Compound; Symmetry; experimental value; Method; Result
MgBe2V2O8; P-3; -; HSE06 hybrid DFT; calculated least direct gap 5.03 eV
AgHCO3; P-1; -; HSE06 hybrid DFT; calculated least direct gap 4.00 eV
BPS4; I222; BPS4 (alloy, Ibam): band gap = 3.3 eV (UV-vis-NIR spectroscopy); HSE06 hybrid DFT; calculated least direct gap 3.16 eV
Bi2CdS4; Fd-3m; -; GGA-PBEsol; calculated least direct gap 1.54 eV
CuZnP; F-43m; -; HSE06 hybrid DFT; "calculated least direct gap 0.98 eV; density 5.79 g/cm³; energy above competing phases 21 meV/atom"
BaHSCl; C2/m; -; HSE06 hybrid DFT; calculated least direct gap 5.06 eV
RbGeBr3; R3c; -; HSE06 hybrid DFT; calculated least direct gap 1.67 eV
ThPI; Pmmn; -; HSE06 hybrid DFT; calculated least direct gap 1.59 eV
rock-salt BaS; -; smallest direct gap = 3.94 eV (NaCl type, single crystal, 2 K, direct gap at X point); HSE06 hybrid DFT; calculated least direct gap 3.28 eV
rock-salt YbS; Fm-3m; density = 7.38 g/cm³; HSE06 hybrid DFT; "calculated least direct gap 1.24 eV; density 7.33 g/cm³"
TlIn2GaSe4; I222; -; r²SCAN+rVV10; calculated least direct gap 0.40 eV
Rb2Li2ZrTe4; Ibam; -; HSE06 hybrid DFT; calculated least direct gap 2.55 eV
Hf3Pt3ZnSb2; Imm2; -; HSE06 hybrid DFT; "calculated least direct gap 0.97 eV; density 12.75 g/cm³; energy above competing phases -64 meV/atom"
rock-salt-derived Mg2NbN3; C2/m; -; HSE06 hybrid DFT; calculated least direct gap 2.17 eV
LiOH; P4/nmm; -; r2SCAN meta-GGA; calculated least direct gap 4.86 eV
ilmenite-type MgGeO3; R-3; MgGeO3 (Pbca): optical gap = 5.68 eV (polycrystal, 295 K, diffuse reflectance); r2SCAN meta-GGA; calculated least direct gap 5.00 eV
Sr3GeO; Pnma; -; HSE06 hybrid DFT; calculated least direct gap 0.78 eV
PbCl4; C2/c; -; HSE06 hybrid DFT; calculated least direct gap 2.94 eV
Ba3W2O9; R-3c; -; HSE06 hybrid DFT; "calculated least direct gap 5.08 eV; calculated band gap with spin-orbit coupling 4.98 eV"
NaGe2H2(OH); P-3m1; -; HSE06 hybrid DFT; calculated least direct gap 1.93 eV
TlPO4; Cmcm; -; HSE06 hybrid DFT; calculated least direct gap 2.98 eV
ZnAl2As4; P21; -; HSE06 hybrid DFT; calculated least direct gap 1.95 eV
Re3SnAs6; Cmce; -; HSE06 hybrid DFT; calculated least direct gap 1.29 eV
YInS2; R-3m; -; r²SCAN+rVV10; calculated least direct gap 2.13 eV